niccolite (nickel arsenide) by PET-OMat-S (machine-learned potential) => volume 14.4 Å³ per atom; vs experimental value: volume 14.07 Å³/atom (diffraction)
Al1 Ca8 Cd1 Li6 (Cmmm, #65) by DFT-r2SCAN => volume 30.0 Å³ per atom
Cl4 Cu2 Mg1 (I-42m, #121) by DFT-HSE06 => volume 23.4 Å³ per atom
HfSn3O8 (Cmmm), -0.75% biaxial strain in the (100) plane by MACE-MPA-0+D3(BJ) (machine-learned potential) => volume 12.3 Å³ per atom
C1 Cu1 N1 O1 (Cm, #8) by DFT-r2SCAN => volume 13.3 Å³ per atom
B3 N4 Sb1 (Amm2, #38) by MS1 => volume 12.8 Å³ per atom
Al2Ge2TeSe (P2/m) by r2SCAN+rVV10 => volume 26.3 Å³ per atom
S1 Se1 Sn2 Te2 (P1, #1) by DFT-PBEsol => volume 30.6 Å³ per atom